First-principles data

MEAM (force field) run on rock-salt TiN (Fm-3m), +1.5% biaxial strain in the (001) plane finished: lowest zone-center optical phonon frequency (negative if imaginary) = 415.7 cm-1
PET-MAD-S 1.6 (machine-learned potential) run on β-BaCu2S2, uniaxial [100] strain of +1% finished: lowest zone-center optical phonon frequency (negative if imaginary) = 72.15 cm-1
SevenNet-0 (machine-learned potential) run on hexagonal Li2TaNbP2F2 (P-6m2, No. 187) finished: lowest zone-center optical phonon frequency (negative if imaginary) = -88.66 cm-1
SevenNet-l3i5 (machine-learned potential) run on orthorhombic HfGeO4 (Cmmm, No. 65), -3% biaxial strain parallel to (001) finished: lowest zone-center optical phonon frequency (negative if imaginary) = 108.4 cm-1
EAM (force field) run on tetrataenite (NiFe), external pressure of 10 GPa finished: lowest zone-center optical phonon frequency (negative if imaginary) = 409.0 cm-1
MACE-MPA-0 (machine-learned potential) run on trigonal Ga3AlP3Sb (P3m1, No. 156) finished: lowest zone-center optical phonon frequency (negative if imaginary) = 50.65 cm-1
MACE-MPA-0 (machine-learned potential) run on monoclinic RbMg4YAs4 (P2/m, No. 10) finished: lowest zone-center optical phonon frequency (negative if imaginary) = 71.50 cm-1
PET-OMat-S (machine-learned potential) run on rhombohedral B4NPAs2 (R3m, No. 160) finished: lowest zone-center optical phonon frequency (negative if imaginary) = 109.4 cm-1
PET-MAD-S 1.6 (machine-learned potential) run on tetragonal CGeSi14 (P-42m, No. 111) finished: lowest zone-center optical phonon frequency (negative if imaginary) = 118.4 cm-1
GFN1-xTB (tight binding) run on Al2PAs (Cm) finished: lowest zone-center optical phonon frequency (negative if imaginary) = 58.04 cm-1
r²SCAN+D3(BJ) run on KNbO3 (P4mm) finished: lowest zone-center optical phonon frequency (negative if imaginary) = -117.9 cm-1, mean clamped-ion dielectric constant = 5.144, orientationally averaged refractive index in the long-wavelength limit = 2.268, refractive index difference n_e − n_o = -0.196 [expt.: KNbO3 (Amm2): electronic permittivity 4.69, refractive index 2.23; KNbO3 (orthorhombic, Amm2): size of the birefringence 0.1789 (single crystal, at 532 nm)]
SevenNet-0 (machine-learned potential) run on HfTiO4 (C2/m) finished: lowest zone-center optical phonon frequency (negative if imaginary) = 15.18 cm-1
vdW-DF-C09 run on trigonal Te (P3_121, No. 152), external pressure of 6 GPa finished: lowest zone-center optical phonon frequency (negative if imaginary) = 67.08 cm-1
MACE-MPA-0 (machine-learned potential) run on cubic TaMo3 (Pm-3n, No. 223) finished: lowest zone-center optical phonon frequency (negative if imaginary) = 68.43 cm-1
PET-MAD-S 1.6 (machine-learned potential) run on tetragonal NaInW2O8 (I-4, No. 82) finished: lowest zone-center optical phonon frequency (negative if imaginary) = 76.13 cm-1
DFT (PBEsol) run on cubic NiV2 (Fm-3m, No. 225) finished: lowest zone-center optical phonon frequency (negative if imaginary) = 228.8 cm-1
DFT-LDA run on cubic Ba3NSb (Pm-3m, No. 221), keeping the Sr3NSb lattice finished: lowest zone-center optical phonon frequency (negative if imaginary) = -374.5 cm-1
DFT (PBEsol) run on beta-Si3N4, -1.6% biaxial strain parallel to (10-10) finished: lowest zone-center optical phonon frequency (negative if imaginary) = 170.2 cm-1, mean clamped-ion dielectric constant = 4.295 [expt.: unstrained Si3N4 (P63/m): electronic permittivity 4]
PET-MAD-S 1.6 (machine-learned potential) run on orthorhombic W2Ta (Fmmm, No. 69), keeping the W2Mo lattice finished: lowest zone-center optical phonon frequency (negative if imaginary) = 109.8 cm-1
DFT (PBEsol) run on CdHgS2 (P3m1), +1.5% biaxial strain in the (0001) plane, other dimensions held finished: lowest zone-center optical phonon frequency (negative if imaginary) = 33.84 cm-1
PET-OMat-S (machine-learned potential) run on tetragonal Pt2NCl (P-4m2, No. 115), -1.6% biaxial strain parallel to (001) finished: lowest zone-center optical phonon frequency (negative if imaginary) = 100.0 cm-1
PET-MAD-S 1.6 (machine-learned potential) run on Ba2Ag2CSe (P-6m2) finished: lowest zone-center optical phonon frequency (negative if imaginary) = 26.40 cm-1
DFT (PBE) run on CdZnSSe (P3m1), +1% biaxial strain in the (0001) plane finished: lowest zone-center optical phonon frequency (negative if imaginary) = 45.84 cm-1
r2SCAN meta-GGA run on anti-NiAs-type NbN finished: lowest zone-center optical phonon frequency (negative if imaginary) = 174.7 cm-1